Simulation summary

formula, symmetry, system, functional, compression modulus [GPa], observed
SiSn, No. 166, -, PET-OMAD-S (machine-learned potential), 57, -
Sr₃BPO₃, No. 194, -, DFT (PBEsol), 60, -
Ir₃CoZr₄Sb₄, No. 215, -, DFT (PBEsol), 160, -
Cd2ZnSe3, P3m1, -, DFT (PBE), 48, -
TiZrCa₂O₆, No. 123, -, DFT (PBEsol), 176, -
Ru7Ir3, P-6m2, -, SevenNet-0 (machine-learned potential), 298, -
Pd₂Co₅, No. 12, -, EAM (force field), 182, -
AgRuWTi, No. 99, -, PET-OMat-S (machine-learned potential), 147, -
PbCaSe₂, No. 166, -, MACE-MPA-0 (machine-learned potential), 44, -
Ga₄P₂AsSb, No. 111, -, PBE+D3(BJ), 66, -
Mo₃NbTaAg, No. 35, -, PET-OMat-S (machine-learned potential), 188, -
AgAuTa₂, No. 47, -, MACE-MPA-0 (machine-learned potential), 183, -
NaLiAsPN4, I-4, -, DFT (PBEsol), 111, -
BAlAsSb, R3m, -, DFT (PBEsol), 83, -
PtPdGe, No. 6, -, PET-OMAD-S (machine-learned potential), 183, -
FeMgTe₂, No. 156, -, PET-OMat-S (machine-learned potential), 38, -
Ga2PAs, P3m1, on the lattice of In2PAs, PET-OMAD-S+D3(BJ) (machine-learned potential), 23, -
Co, No. 225, -, RPBE, 188, bulk modulus 182 GPa (300 K)
Sc2Zr2Al3, P6/mmm, -, PET-MAD-S 1.6 (machine-learned potential), 74, -
InGa₄N₅, No. 166, -, PET-OMat-S (machine-learned potential), 189, -
Co₄ZrCaSi₄, No. 12, -, PET-OMat-S (machine-learned potential), 147, -
Ni2In3Al, Cmmm, -, PET-OMat-S (machine-learned potential), 81, -
Sn, P63/mmc, -, GFN1-xTB (tight binding), 58, Sn (I41/amd): bulk modulus 55 GPa (298 K)
MgTe, Fm-3m, started as P3221, r2SCAN+D3(BJ)-ATM, 52, -
KMgScN2, P-4m2, -, DFT (r2SCAN), 51, -
HgVLu, No. 42, -, MACE-MPA-0 (machine-learned potential), 54, -
Ti₂WHfO₈, No. 8, -, MACE-MPA-0 (machine-learned potential), 145, -
GaSc₃N₄, No. 166, -, DFT (PBEsol), 216, -
RhPtNi3Al10, Pm, -, MACE-MPA-0 (machine-learned potential), 125, -
GaIn₂LuO₆, No. 146, -, MACE-MPA-0 (machine-learned potential), 154, -
Cu₃Pt, No. 221, using the PtNi₃ cell parameters, DFT (PBE), 227, -
ScInO₃, No. 167, -, SevenNet-0 (machine-learned potential), 145, -